When CuFeS2 in I-42d is calculated with r²SCAN, the compression modulus is 83 GPa. Experimentally, it has a bulk modulus of 77 GPa (chalcopyrite, tetragonal, 300 K, high-pressure powder neutron diffraction). We ran r²SCAN+rVV10 on rock-salt TmSb and found that its compression modulus is 70 GPa. When CeZr3C2N2 in R-3m is calculated with r²SCAN, the compression modulus is 205 GPa. We ran r²SCAN on hexagonal Hf3ZnC2 in P63/mmc and found that its compression modulus is 154 GPa. We ran r²SCAN+rVV10 on orthorhombic ZnSiO3 in Pnma and found that its compression modulus is 118 GPa. Measurements on ZnSiO3 (high-pressure P21/c clinopyroxene) find a bulk modulus of 68 GPa (K0 of high-pressure phase). When monoclinic CuScTi9O20 in C2/m is calculated with r²SCAN, the compression modulus is 179 GPa. We ran r²SCAN on orthorhombic SrLa2Ge2Si in Cmcm and found that its compression modulus is 59 GPa. We ran r²SCAN+D4 on TiNbTe4 in C2/m and found that its compression modulus is 30 GPa. When rhombohedral AlRhF6 in R32 is calculated with r²SCAN, the compression modulus is 60 GPa. We ran r²SCAN+rVV10 on hexagonal NaC7Bi3 in P6/m and found that its compression modulus is 75 GPa. We ran r²SCAN on Zr2RuPd2Bi2 in I4/mmm and found that its compression modulus is 51 GPa. When tetragonal Zn5Ga10Se12S8 in I-42m is calculated with r²SCAN+rVV10, the compression modulus is 52 GPa. When hexagonal CsMo3Te3 in P63/m is calculated with r²SCAN+rVV10, the compression modulus is 32 GPa. We ran r²SCAN on rhombohedral BaAl2O(BO3)2 in R32 and found that its compression modulus is 96 GPa. We ran r²SCAN on rhombohedral Ni3Pd2Ga10 in R-3m and found that its compression modulus is 117 GPa. We ran r²SCAN on tetragonal Ta4C5 in I4/m and found that its compression modulus is 266 GPa. When monoclinic ScSiS3 in C2/m is calculated with r²SCAN, the compression modulus is 27 GPa. We ran r²SCAN on tetragonal CuMg4Zn12Be2AlTe20 in I-4 and found that its compression modulus is 47 GPa. We ran r²SCAN on rhombohedral Ir2Pt3 in R-3m and found that its compression modulus is 306 GPa. We ran r²SCAN+U+rVV10 on triclinic Cs2Y2Ti3O10 in P-1 and found that its compression modulus is 72 GPa. We ran r²SCAN+D4 on monoclinic TaSe2 in C2/m and found that its compression modulus is 39 GPa. When TaSe2 (phase not stated) is measured, the bulk modulus is 44 GPa. We ran r²SCAN on trigonal Zr2Rh2N in P-3m1 and found that its compression modulus is 186 GPa. We ran r²SCAN on CaCr2O4 in Pnma and found that its compression modulus is 195 GPa. Experimentally, it has a bulk modulus of 183 GPa (295 K, synchrotron X-ray diffraction to 16.2 GPa). We ran r²SCAN+rVV10 on orthorhombic CdS2 in Pnnm and found that its compression modulus is 69 GPa. We ran r²SCAN+rVV10 on dimorphite (As4S3) and found that its compression modulus is 12 GPa. Experimentally, As4S3 (Pnma) has a bulk modulus of 17 GPa (β, 298 K, isothermal). When Ag7Po6 in Pmm2 is calculated with r²SCAN, the compression modulus is 29 GPa. When rhombohedral Sr5Te2S3 in R-3m is calculated with r²SCAN+rVV10, the compression modulus is 46 GPa. When Li2Pt3 in P4332 is calculated with r²SCAN, the compression modulus is 158 GPa. We ran r²SCAN on orthorhombic BeCN2 in Pbcm and found that its compression modulus is 111 GPa. We ran r²SCAN on monoclinic LiCaLaTeO6 in Pc and found that its compression modulus is 94 GPa. When monoclinic W3Te2Se4 in Cm is calculated with r²SCAN, the compression modulus is 30 GPa. We ran r²SCAN on BiAsO3 in P21/c and found that its compression modulus is 29 GPa.